orthorhombic AgAl (Pmmn, No. 59)
functional: r2SCAN meta-GGA
atomic volume: 16 Å³ per atom
experimental value: AgAl (R-3m): volume = 17.18 Å³/atom (diffraction)

orthorhombic BaBi₂O₆ (Fddd, No. 70), (010) slab, 6.1 Å thick
functional: HSEsol
calculated band gap E_g: 2.8 eV
experimental value: bulk BaBi2O6 (PbSb2O6 type, P-31m): band gap = 1.93 eV